* F7Ge2NbO (space group P21): r²SCAN+rVV10 shear elastic modulus 15 GPa, E 38 GPa
* Ir3KO6 (space group Cmcm): r²SCAN volumetric mass density 7.56 g/cm3, formation energy ΔE_cp relative to the most competing phases 96 meV per atom, cohesive energy (E_coh) 4.87 eV atom⁻¹, density of states at the Fermi level 0.78 per eV per atom
* LiMgO6SbTi (space group R3): r²SCAN volumetric mass density 4.62 g/cm3, formation energy ΔE_cp relative to the most competing phases 28 meV per atom, cohesive energy (E_coh) 5.28 eV atom⁻¹
* Cs2Cu2GeO6Ti (space group Cm): HSE06 calculated band gap E_g 3.51 eV
* Bi3Br7Se (space group P3m1): r²SCAN volume 36.2 Å3/atom
* MnAl2GeN4 (space group Pmn21), neutral N vacancy, N-rich: r²SCAN formation energy 3.87 eV
* N3SbSi3 (space group P63mc): HSE06 calculated band gap E_g 2.39 eV
* La3Se6Y (space group Ia-3), Ca-for-La substitution: the study of a defect (r²SCAN, against HSE06's band edges, with one trapped carrier's self-interaction removed) mid-gap defect formation energy in the most favourable chemical-potential limit 0.37 eV
* Ca3O6W (space group R3): HSE06 volume 13.3 Å3/atom; vs experimental value: Ca3O6W (P21/c): volume 12.91 Å³/atom (diffraction)
* Co8(HPO2Cl)(H2PO2)7Cl8·8H2O (space group P1): r²SCAN+U+rVV10 exfoliation energy normalised by in-plane area 11.2 meV/Å²
* BaLa2OSSn (space group P4/nmm): r²SCAN+rVV10 total magnetic moment per atom 0.00 μB/atom
* HPd3Ta (space group I4mm): r²SCAN volume 12.7 Å3/atom
* InNi4Sn3(012) surface (space group Pmmn), slab: large: r²SCAN H adsorption energy (r2SCAN) -0.43 eV
* Ac2OSn (space group Cmcm): r²SCAN volume 30.9 Å3/atom
* Ge15IrO48PSn7 (space group P1): r²SCANh calculated E_g (with SOC) 1.75 eV, volumetric mass density 5.18 g/cm3, formation energy ΔE_cp relative to the most competing phases 88 meV per atom
* N8Zr7 (space group P-3m1): r²SCAN E_f -1.82 eV atom⁻¹
* AlLiMg2O8V4 (space group I-42d): r²SCAN+U total magnetic moment per atom 0.00 μB/atom
* Rb5Mn2O8(O2)2 (space group P-1): r²SCAN ⟨γ⟩_Wulff 0.21 J m⁻², percentage of total facet area from the dominant form in the equilibrium morphology 32 %, Wulff shape flatness 1.11, degree of elongation of the equilibrium particle shape 1.3, equilibrium crystal shape (ECS) sphericity Ψ 0.88, E_f of a 5 nm nanoparticle -1.439 eV atom⁻¹
* CoHfLa2O6 (space group P21/c): r²SCAN+U+rVV10 shear elastic modulus 67 GPa, E 178 GPa
* Ni5O8Pt (space group P4332): r²SCAN E_f -1.03 eV atom⁻¹
* BiCo5Ge2 (space group P63/mmc): r²SCAN+rVV10 calculated band gap E_g 0.00 eV
* AuBr (space group P3221): HSE06+D3 calculated E_g^dir 3.47 eV, volumetric mass density 8.08 g/cm3; vs experimental value: AuBr (phase not stated): density 7.9 g/cm³
* CdLa3P3Te (space group R3m): r²SCAN volumetric mass density 5.34 g/cm3, formation energy ΔE_cp relative to the most competing phases 34 meV per atom, cohesive energy (E_coh) 4.64 eV atom⁻¹
* KCdZn2(BO3)2F (space group P-31c): r²SCAN total magnetic moment per atom 0.00 μB/atom